Calculated properties

At the rev-vdW-DF2 level, Al3NSb2 (space group Immm) shows a volume of 19.3 Å³ per atom.
At the PET-OMAD-S (machine-learned potential) level, InGaS3 (space group R3c) (+0.8% biaxial strain in the (0001) plane) shows a volume of 20.1 Å³ per atom.
At the EAM (force field) level, Fe3Co3Pt2 (space group Pmmm) (+1.5% uniaxial strain along [100]) shows a volume of 11.8 Å³ per atom.
At the DFT-LDA level, Si2CO6 (space group #5) (at 6 GPa) shows a volume of 9.4 Å³ per atom.
At the PET-MAD-S 1.6 (machine-learned potential) level, Ga2AlAs2Sb (space group #156) shows a volume of 24.8 Å³ per atom.
At the DFT (PBE) level, ZnO (space group F-43m) shows a volume of 12.4 Å³ per atom. As measured, ZnO (P63mc) has a volume of 11.80 Å³/atom (diffraction).
According to DFT (PBEsol), PdBi (space group #194) has a volume of 23.0 Å³ per atom. Measurements on it find a volume of 22.04 Å³/atom (diffraction).
At the MACE-MPA-0 (machine-learned potential) level, K2LaNdO4 (space group I-4m2) shows a volume of 18.0 Å³ per atom.